Calculated properties

With HISS, we obtain for Zr2InGa (P4/mmm) a lowest Γ-point phonon frequency excluding acoustic modes (imaginary reported as negative) of 100.5 1/cm.

With rSCAN, we obtain for rock-salt CsF (Fm-3m, cubic) (+1.6% strain applied along the [001] axis) a V/N of 27.4 Å³ per atom. In the lab, unstrained CsF (Fm-3m) shows a volume of 27.11 Å³/atom (diffraction).

With DFT-r2SCAN, we obtain for Cu2MgSnS4 (I-4) a ρ of 4.014 g cm⁻³, a mean nearest-neighbor separation of 2.341 Å, a lattice constant a of 5.459 Å, a c lattice constant of 11.06 Å and an average Mg-site bond length (4 nearest neighbors) of 2.443 Å.

With DFT-r2SCAN, we obtain for Rh3V2 (Immm, orthorhombic) (pressure: 16 GPa) (remark: without LO-TO splitting) a highest-frequency Γ mode without LO–TO splitting of 294 1/cm.

Calculations on Ga7Ag (Fm-3m, cubic) with DFT-r2SCAN yield a V/N of 17.6 Å³ per atom.

Calculations on MoVP2 (Pmm2, orthorhombic) (3:3 superlattice) with DFT-r2SCAN yield a mean bond length at the V site for 6-fold coordination of 2.398 Å.

With BLYP+D3(BJ), we obtain for rhombohedral NaN3 a V/N of 14.2 Å³ per atom.

With MACE-MPA-0+D3(BJ) (machine-learned potential), we obtain for Al2Mg2S3Te2 (P-3m1, trigonal) ((0001) biaxial strain, ε = -0.8%) a lowest Γ-point phonon frequency excluding acoustic modes (imaginary reported as negative) of 31.66 1/cm.

Calculations on ordered Sn0.1Ge0.3Si0.6 (R3m, rhombohedral) ((0001) biaxial strain, ε = +1.2%) with DFT-r2SCAN yield a lattice constant a of 4.022 Å, a c lattice constant of 48.55 Å, a ρ of 3.700 g cm⁻³, a mean nearest-neighbor separation of 2.403 Å, a shortest Si–X distance (X in the first shell) of 2.347 Å and a maximum distance from Si to its first-shell neighbors of 2.521 Å.

Calculations on VTl3O4 (Imm2, orthorhombic) (+0.75% strain applied along the [100] axis) with DFT-HSE06 yield a computed electronic band gap of 3.37 eV.

Calculations on LaGa6Si (P4/mmm) with DFT-HSE06 yield a V/N of 19.9 Å³ per atom.

Calculations on GaAl2In3N6 (C2/m, monoclinic) with DFT-r2SCAN yield a computed electronic band gap of 1.89 eV.

With DFT-r2SCAN, we obtain for Cu5Ge (Cmmm, orthorhombic) (lattice parameters set to Cu5Si values) a lowest Γ-point phonon frequency excluding acoustic modes (imaginary reported as negative) of 146.7 1/cm.

With DFT-HSE06, we obtain for MoSrO4 (I41/amd, tetragonal) (lattice parameters set to BaMoO4 values) a computed lowest direct band-gap energy E_dir of 5.429 eV.

With DFT-HSE06, we obtain for MoZr5 (C2/m, monoclinic) ((001) biaxial strain, ε = -1.2%) a density of states within about 0.2 eV of the Fermi energy of 0.885 states/eV per atom, an elastic strain energy of 3.471 meV/atom and an average in-plane normal stress (+ tensile, − compressive) of -2.272 GPa.

Calculations on zinc-blende HgSe (F-43m) (+1% biaxial strain in the (110) plane) with DFT-PBEsol (remark: without LO-TO splitting) yield a highest-frequency Γ mode without LO–TO splitting of 123 1/cm. As measured, unstrained HgSe (F-43m) has a highest zone-centre phonon of 133 cm⁻¹ (90 K, Raman scattering).